Simulation summary

## ScNiSb (space group F4̄3m), in the unit cell of HoNiSb
GGA-PBEsol results
softest optical mode frequency at q = 0 (negative if unstable): 163.4 cm^-1

## GeSi₂C₃ (space group P6₃mc), (112̄0)-plane biaxial strain: -1.6%
GFN1-xTB (tight binding) results
electron band mass: 0.61 m0

## FeNi₄ (space group C2/m), +0.8% [100] uniaxial strain
EAM (force field) results
total energy per atom referenced to zero strain: 0.429 meV per atom
uniaxial stress (tension positive): 1.620 GPa

## CsBiO₂ (space group C2/c)
GGA-PBE results
V/N: 26.3 Å³ per atom

## Ga₄Al₂P₅As (space group Pmm2), at 2 GPa
r²SCAN0+D4 results
theoretical lowest direct bandgap: 3.044 eV

## VSi₅C₆ (space group P4̄m2)
GFN1-xTB (tight binding) results
V/N: 11.2 Å³ per atom

## cubic InN
SCAN results
V/N: 15.5 Å³ per atom
experimental value: InN (P63mc): volume = 15.39 Å³/atom (diffraction)

## Zr₂TiNbC₂Si₂ (space group Pmm2), (010)-plane biaxial strain: -0.8%
GGA-PBEsol results
average DOS within approximately ±0.2 eV of the Fermi level: 0.491 states/eV per atom
total energy per atom referenced to zero strain: 1.944 meV per atom
mean in-plane stress σ∥ (positive = tensile): -2.590 GPa